Simulation summary

At the r²SCAN+U+rVV10 level, Pb2MnSnBr8 (space group P2/m) shows a ΔHf of -0.99 eV/atom.

At the r2SCAN meta-GGA level, ZnLu₂O₄ (space group Fd3̄m) shows a ΔHf of -3.08 eV/atom.

At the r2SCAN meta-GGA level, PaMn₂Tl₃S₆ (space group C2/m) shows a ΔHf of -1.09 eV/atom.

According to r2SCAN meta-GGA, Ta2Al3 (space group Fdd2) has a ΔHf of -0.26 eV/atom. In experiments on Ta2Al3 (phase not stated), the formation enthalpy is -94.6 kJ/mol (298 K, Knudsen effusion mass spectrometry).

According to r²SCAN+rVV10, GeSeCl2 (space group Pnna) has a ΔHf of -0.82 eV/atom.

According to r2SCAN meta-GGA, KZn4As3 (space group R-3m) has a ΔHf of -0.38 eV/atom.

At the r2SCAN meta-GGA level, RbBa3SbO6 (space group R-3c) shows a ΔHf of -2.42 eV/atom.

At the r2SCAN meta-GGA level, SnPbAg₂F₈ (space group P2/m) shows a ΔHf of -2.15 eV/atom.

According to r2SCAN meta-GGA, Ni₅Y₃Si (space group Imma) has a ΔHf of -0.48 eV/atom.

At the r2SCAN meta-GGA level, NiAs-type chromium antimonide (space group P6₃/mmc) shows a ΔHf of -0.15 eV/atom. Measurements on CrSb (P63/mmc) find a formation enthalpy of -6 kJ/mol, or -0.031 eV per atom (give or take 0.028, at 298 K, by direct synthesis calorimetry).

According to r2SCAN meta-GGA, CuU₂Sb₄ (space group P4̄m2) has a ΔHf of -0.53 eV/atom.

According to r2SCAN meta-GGA, Cu₅Ca₄P₆ (space group Cmcm) has a ΔHf of -0.79 eV/atom.

According to r2SCAN meta-GGA, V₂NbS (space group Cmcm) has a ΔHf of -0.63 eV/atom.

At the r2SCAN meta-GGA level, Ru₂Ca₂BP₂ (space group C2/m) shows a ΔHf of -0.90 eV/atom.

According to r2SCAN meta-GGA, Ag4BiP10 (space group R3m) has a ΔHf of -0.02 eV/atom.

According to r2SCAN meta-GGA, Mg₂Y₃Ca₂ (space group Cmmm) has a ΔHf of 0.01 eV/atom.

According to r²SCAN+rVV10, C₇H₂F₅NO (space group P2₁/c) has a ΔHf of -0.76 eV/atom.

According to r2SCAN meta-GGA, ordered Pd₂Sb₀.₅As₀.₅ (space group Cmc2₁) has a ΔHf of -0.42 eV/atom.

According to r2SCAN meta-GGA, Al₂₀V₂Ce (space group Fd3̄m) has a ΔHf of -0.24 eV/atom.

According to r2SCAN meta-GGA, η-Al₂NiTi₃N has a ΔHf of -1.04 eV/atom.

According to r²SCAN+rVV10, PbSr₂BaCl₈ (space group Pmmm) has a ΔHf of -2.57 eV/atom.

According to r2SCAN meta-GGA, ZnKRb₂F₆ (space group I4/m) has a ΔHf of -2.62 eV/atom.

According to r²SCAN+U+rVV10, MoBr2Cl2 (space group C2/m) has a ΔHf of -0.82 eV/atom.

At the r2SCAN meta-GGA level, Rb2KMnH6 (space group Fm-3m) shows a ΔHf of -0.22 eV/atom.